DFT results

Formula	Space group	Method	Remark	Bulk modulus B [GPa]	measured
CoNi<sub>2</sub>Pt<sub>3</sub>Si<sub>3</sub>	P3m1, trigonal	MACE-MPA-0 (machine-learned potential)	-	165	-
wurtzite SnC	P63mc	PET-OMat-S (machine-learned potential)	-	120	-
Li<sub>2</sub>O<sub>4</sub>TaZn	P-6m2, hexagonal	PET-OMat-S (machine-learned potential)	-	119	-
CO<sub>8</sub>Si<sub>3</sub>	C2/m, monoclinic	SevenNet-l3i5 (machine-learned potential)	doubtful: it relaxed to a cell whose proportions differ from the given one's by over 8%	144	-
BiIO<sub>2</sub>Sr	Cmcm, orthorhombic	PBEsol	-	41	-
zincblende CdS	F-43m, cubic	PET-OMat-S (machine-learned potential)	-	54	CdS (P63mc): bulk modulus 62 GPa
Co<sub>4</sub>Fe<sub>3</sub>Ni<sub>4</sub>Pt	Pmm2, orthorhombic	EAM (force field)	-	168	-
PRu<sub>2</sub>	Fm-3m, cubic	optB86b-vdW	-	257	-
CSi<sub>9</sub>	Imm2, orthorhombic	GFN1-xTB (tight binding)	-	96	-
CdO<sub>3</sub>V	Cmcm, orthorhombic	MACE-MPA-0 (machine-learned potential)	-	85	-
Ga6PAs4Sb	R3	PET-OMAD-S (machine-learned potential)	-	62	-
lonsdaleite (C)	-	PBE	-	435	C (diamond, Fd-3m): bulk modulus 443 GPa
C<sub>3</sub>GeSn<sub>4</sub>	P-4m2, tetragonal	PBE+D3(BJ)	-	93	-
rock-salt AgBr	Fm-3m	PET-OMat-S (machine-learned potential)	-	39	bulk modulus 40.5 GPa (rock salt, single crystal, 300 K, adiabatic, from single-crystal elastic constants, ultrasonic pulse)
Ga3As2Sb	P3m1	PBEsol	-	61	-
AsCu<sub>2</sub>Mn<sub>2</sub>P	P4mm, tetragonal	PET-OMat-S (machine-learned potential)	-	98	-
Al<sub>4</sub>CoNi	P4/nmm, tetragonal	MACE-MPA-0 (machine-learned potential)	-	108	-
bcc K	-	r2SCAN+D3(BJ)	-	4	bulk modulus 3.2 GPa (isothermal)
face-centered cubic Ti	-	PBEsol	-	114	Ti (phase not stated): bulk modulus 109.5 GPa (80 K)
NbO<sub>3</sub>Pb	Pm-3m, cubic	PBE	-	178	-
CdMgO<sub>4</sub>Zn<sub>2</sub>	P3m1, trigonal	PBEsol	-	125	-
AlNb<sub>3</sub>PtW<sub>3</sub>	R3, rhombohedral	SevenNet-l3i5 (machine-learned potential)	-	202	-
diamond cubic Si	Fd-3m	PBEsol	-	94	bulk modulus 97.7 GPa
alpha′-CoFe	-	AM05	-	217	bulk modulus 188 GPa (300 K)